NaHF (space group C2/m) by DSH -> calculated band gap 13.29 eV
RbTlCuAuI4 (space group C2), +1% [100] uniaxial strain, lateral dimensions fixed by rev-vdW-DF2 -> calculated band gap 1.97 eV
NaCdTeI (space group R3m) by HSE06 -> calculated band gap 1.98 eV
lanthanum ditelluride (LaTe2) (space group C2/m), -0.75% [100] uniaxial strain by RS-DDH -> calculated band gap 0.91 eV
AlBNP (space group Pmc2_1) by evGW0@r²SCAN -> calculated band gap 1.74 eV
CaYSeS (space group R3m) by WC -> calculated band gap 0.00 eV
RbK2LaCl6 (space group R3), +4.5% uniaxial strain along [0001], other dimensions held by rev-vdW-DF2 -> calculated band gap 4.59 eV
AlSc2Zr (space group P4/mmm), cell parameters taken from MgSc2Zr by WC -> calculated band gap 0.00 eV
barium aluminum oxide (BaAl2O4) (space group P6_322), +1.8% shear deformation between [1-100] and [0001] by DD-PBE0 -> calculated band gap 7.29 eV; vs expt.: unstrained BaAl2O4 (P63): band gap 5.8 eV (approximate)
ordered K0.75Rb0.25Cl (space group Cmmm) by DD-RSH-CAM -> calculated band gap 9.01 eV
ferroelectric LiTaO3 (space group R3c) by HSE06 -> calculated band gap 5.42 eV; vs expt.: band gap 4.71 eV (UV absorption edge)
WCr2O8 (space group P-3m1) by r²SCAN+rVV10 -> calculated band gap 0.00 eV
SrCa3Ge2O8 (space group Pm), cell parameters taken from SrCa3Sn2O8 by PBEsol -> calculated band gap 2.19 eV
Ga4AlBN6 (space group R3), +1% [0001] uniaxial strain by HSE06 -> calculated band gap 3.97 eV
ScGa2AlN4 (space group Cmmm), biaxially strained by +2% in the (010) plane by HSE06 -> calculated band gap 1.64 eV
Sc3ZnS (space group Pm-3m) by r2SCAN -> calculated band gap 0.00 eV